Simulation summary

## bcc Fe (Im-3m)
LAK results
magnetic moment per atom: 2.75 μB per atom
lab value: saturation moment per atom = 2.22 μB (magnetization)

## BaNbMnP2 (I-4m2)
DFT-PBEsol results
magnetic moment per atom: 0.35 μB per atom

## colquiriite-type LiCaCrF6, +2.25% shear strain between [1-100] and [0001]
PBEsol+U results
magnetic moment per atom: 0.33 μB per atom

## Ba2SnMnO6 (P4/mmm)
AM05 results
remark: not the ground state
magnetic moment per atom: 0.30 μB per atom

## Fe4Mn3SnO12 (C2/m)
PBE+U results
magnetic moment per atom: 0.16 μB per atom

## TiVO4 (Pc), -1.5% biaxial strain in the (010) plane
DFT-PBEsol results
magnetic moment per atom: 0.17 μB per atom

## V6GaSi (Pm-3), +3% biaxial strain in the (001) plane, other dimensions held
DFT-PBE results
magnetic moment per atom: 0.00 μB per atom

## tetragonal perovskite PbVO3, spins ferromagnetic
WC results
magnetic moment per atom: 0.20 μB per atom

## tetrataenite (NiFe), started as Cmmm
DFT-PBE results
magnetic moment per atom: 1.62 μB per atom
lab value: Fe0.5Ni0.5 (alloy, Fm-3m): saturation moment per atom = 1.56 μB (single crystal, 300 K, disordered, volume magnetization)

## Fe4S3Te (P4mm), +1% biaxial strain in the (001) plane
vdW-DF results
magnetic moment per atom: 0.00 μB per atom

## cubic Co3O4
AM05 results
magnetic moment per atom: 0.00 μB per atom

## spinel ZnCr2O4, -1.2% biaxial strain in the (001) plane
r²SCANh results
remark: not the ground state
magnetic moment per atom: 0.86 μB per atom

## MnFe2Ni (P4/mmm), -2% uniaxial strain along [001]
DFT (LDA) results
remark: doubtful
magnetic moment per atom: 0.53 μB per atom

## VNb2TaS8 (Cmmm)
DFT-PBEsol results
magnetic moment per atom: 0.10 μB per atom

## PdCoNi6 (P4/mmm)
DFT-PBEsol results
magnetic moment per atom: 0.73 μB per atom

## PdCoOTe (R3m), on the lattice of PdCoOSe
DFT-PBEsol results
magnetic moment per atom: 0.40 μB per atom